Simulation summary

rhombohedral Ga5P2As2Sb (space group R3m, #160), under biaxial strain of +1% in the (10-10) plane, other dimensions fixed | r²SCAN | wavenumber of the lowest-lying optical phonon at the Brillouin zone centre (negative if imaginary): 41.81 cm-1
orthorhombic Na2SICl3Br2 (space group Fmm2, #42) | MACE-MPA-0+D3(BJ) (machine-learned potential) (remark: doubtful: it relaxed to a cell whose proportions differ from the given one's by over 8%) | ΔH_f: -0.93 eV/atom
SrAgZnSi2 (space group I-4m2) | HSE | second-order elastic constant C33: 144.5 GPa | second-order elastic constant C44: 62.20 GPa | isotropic Poisson ratio (VRH): 0.203 | v_L (polycrystal): 5.147 km s⁻¹ | aggregate shear-wave velocity V_S: 3.141 km s⁻¹ | Debye temperature Θ_D from the average sound velocity: 381.9 K
trigonal TiAl2Si2 (space group P-3m1, #164) | PBEsol+DMFT | calculated energy band gap: 0.00 eV
geikielite (magnesium metatitanate) | r²SCAN | volume per atom: 10.2 Å³/atom; vs observed: volume = 10.26 Å³/atom (diffraction)
orthorhombic Al4AsSb3 (space group Pmm2, #25) | r²SCAN | calculated lowest direct bandgap: 1.174 eV
triclinic Cs3KH4O4 (space group P1, #1) | HLE16 | one-third of the trace of the high-frequency dielectric tensor: 2.275 | zero-frequency electronic refractive index (directional average): 1.508
rhombohedral MgGaAlO4 (space group R3m, #160) | MACE-MPA-0 (machine-learned potential) | volume per atom: 10.5 Å³/atom
triclinic SnGe2Si2C (space group P1, #1) | HSE | volume per atom: 19.1 Å³/atom
tetragonal GaAlBi2 (space group I-42d, #122) | r2SCAN+D4 | volume per atom: 31.8 Å³/atom
monoclinic CuHg2GaTe3S (space group Cm, #8) | r²SCAN | wavenumber of the lowest-lying optical phonon at the Brillouin zone centre (negative if imaginary): 31.95 cm-1
tetragonal Co4Al3Ge (space group P4/mmm, #123), biaxially strained by -2% in the (001) plane | MACE-MPA-0 (machine-learned potential) (remark: without LO-TO splitting) | top zone-centre optical mode: 377 cm-1